Computed values

r²SCAN run on Ta2WTi (No. 123) finished: volume = 17.2 Å³ per atom
PBEsol run on SrAuPb2 (Cmcm) finished: volume = 29.6 Å³ per atom
PBEsol run on Pb4Cd2Se3S3 (No. 47), (1+1) SL finished: volume = 25.1 Å³ per atom
HISS run on NbVC2 (No. 123), (1+1) SL finished: volume = 9.9 Å³ per atom
r²SCAN run on lautite (CuAsS) finished: volume = 19.3 Å³ per atom [measured: volume = 19.37 Å³/atom (diffraction)]
PBEsol run on TaSi (No. 62) finished: volume = 15.1 Å³ per atom
GFN1-xTB (tight binding) run on B2AsP (No. 26) finished: volume = 12.5 Å³ per atom
HISS run on Ta5V5Ru2 (No. 51), (2+2) SL finished: volume = 15.1 Å³ per atom
r²SCAN run on AuCO3 (No. 167) finished: volume = 11.8 Å³ per atom
r²SCAN run on LaZnGa2Ge (I4mm) finished: volume = 20.2 Å³ per atom
MEAM (force field) run on MnCo3 (No. 123) finished: volume = 11.2 Å³ per atom
HSE06 run on NiGe2 (nickel digermanide) (No. 58) finished: volume = 15.2 Å³ per atom